First-principles data

Task: estimate the HSE06 hybrid DFT result for tetragonal BeTl₂GeTe₄ (I4̄2m).
Answer: formation energy -0.3 eV/atom

Task: estimate the rSCAN result for a neutral selenium monovacancy in tetragonal lithium aluminum selenide (I4̄2d) (32-atom simulation cell).
Answer: calculated widest gap near the Fermi level 3.013 eV and calculated gap between filled and empty levels 3.013 eV
In experiments on undoped LiAlSe2 (Pna21), the band gap is 3.6 eV (powder, optical band gap).

Q: What does r2SCAN meta-GGA give for an orthorhombic PbSnS₂(010) slab (Pmmn) (film thickness 5.8 Å) (remark: doubtful: it includes the strain energy of another functional's geometry)?
A: The surface energy is 0.0 J/m2.

Q: What does DFT (PBEsol) give for substitutional nickel on the platinum site in cubic PtAg₃ (Pm3̄m) (1 out of 8)?
A: The density of states within about 0.4 eV of the Fermi level is 0.465 states/eV per atom.

Task: estimate the DFT (PBEsol) result for cubic RhPdNiAl (F4̄3m) (remark: without LO-TO splitting).
Answer: highest zone-center phonon 292 cm-1

Task: estimate the r2SCAN meta-GGA result for a rhombohedral BaSrPtSi(112̄0) slab (R3m) (film thickness 6.4 Å).
Answer: density of states within about 0.2 eV of the Fermi level 0.920 states/eV per atom

Q: What does DFT-LDA give for a sheet of MgSnSi₂O₆ (remark: doubtful)?
A: The electron affinity is 1.2 eV.

Task: estimate the DFT (PBEsol) result for the (100) surface of SrV3O8 (C2/m) (8.6 Å film).
Answer: ionization potential 5.2 eV

Task: estimate the r2SCAN meta-GGA result for tetragonal Ga₂Sn₂Bi (I4/mmm).
Answer: density of states within about 0.4 eV of the Fermi level 0.521 states/eV per atom

Task: estimate the RS-DDH result for substitutional cesium on the potassium site in triclinic K₂H₄CdCr₂O₁₀ (P1̄) (16.7% Cs substitution).
Answer: calculated widest gap near the Fermi level 5.934 eV and calculated gap between filled and empty levels 5.934 eV

Q: What does DFT (PBEsol) give for a neutral yttrium antisite on the tin site in trigonal Y₆CoSn₂ (P31m) (27-site supercell, all Δμ = 0 relative to the elemental phases)?
A: The formation energy is 2.2 eV.

Q: What does DFT (PBEsol) give for a tetragonal lanthanum platinum borocarbide(100) slab (I4/mmm) (film thickness 9.6 Å)?
A: The density of states within about 0.2 eV of the Fermi level is 0.402 states/eV per atom.

Task: estimate the DFT (PBEsol) result for triclinic AgCuGa₂Te₃Se (P1) (remark: doubtful: the gap is so narrow that the bands may be inverted).
Answer: electron effective mass 0.03 m_e

Q: What does r2SCAN+rVV10 give for substitutional tantalum on the vanadium site in orthorhombic CaV₂O₅ (Pmmn) (1 out of 8) (remark: doubtful: it includes the strain energy of another functional's geometry)?
A: The substitution energy is -0.1 eV.

Task: estimate the r2SCAN meta-GGA result for Cl substituting for Se (next to 1 In and 2 Sb) in Ba2InSbSe5 (P21) (1 in 20) (remark: doubtful: the cells may differ in a second way, such as a distortion that only some of them made, so their differences needn't come from the stated change).
Answer: substitution energy -0.4 eV

Task: estimate the SG4 result for a rhombohedral Ti₂In₂N(112̄0) slab (R3̄m) (film thickness 10.9 Å).
Answer: density of states within about 0.2 eV of the Fermi level 0.608 states/eV per atom

Task: estimate the SOGGA result for a neutral chromium antisite on the palladium site (site 4 of 5) in tetragonal CrPd₁₄Te (P4/mmm) (32-atom simulation cell).
Answer: density of states within about 0.4 eV of the Fermi level 1.158 states/eV per atom, spin polarisation near the Fermi level 23.25 %, net spin moment of the cell 8.829 μB and largest spin moment on one atom 2.871 μB

Task: estimate the r2SCAN meta-GGA result for an orthorhombic Ag₂CuAl₂(010) slab (Imm2) (film thickness 5.6 Å).
Answer: work function 4.2 eV

Task: estimate the r2SCAN meta-GGA result for the (10-10) surface of Zr3RhNi2Ga3 (P-62m) (17.9 Å film).
Answer: mean distance to the nearest neighbour 2.580 Å, distance between the film's outermost nuclei 16.59 Å and shortest distance between two atoms 2.493 Å

Task: estimate the SOGGA result for a tetragonal CaRh₂Ge₂(100) slab (P4/nmm) (film thickness 8.4 Å).
Answer: density of states within about 0.2 eV of the Fermi level 0.428 states/eV per atom

Task: estimate the HSE06 hybrid DFT result for a monoclinic Sc₅CO₅(100) slab (C2/m) (film thickness 14.2 Å).
Answer: work function 2.1 eV

Task: estimate the HSE06 hybrid DFT result for a tetragonal GeSc₂Te₄(100) slab (I4̄m2) (film thickness 5.9 Å).
Answer: ionization potential 5.3 eV

Task: estimate the CAM-B3LYP result for a neutral phosphorus monovacancy (site 1 of 6) in trigonal In₂GaAl₃P₆ (P3m1) (36-atom simulation cell) (remark: doubtful).
Answer: calculated widest gap near the Fermi level 0.967 eV and net spin moment of the cell 1 μB

Task: estimate the HSE06 hybrid DFT result for substitutional cadmium on the silver site in orthorhombic silver aluminate (1 out of 8) (remark: doubtful: it includes the strain energy of another functional's geometry).
Answer: substitution energy -0.3 eV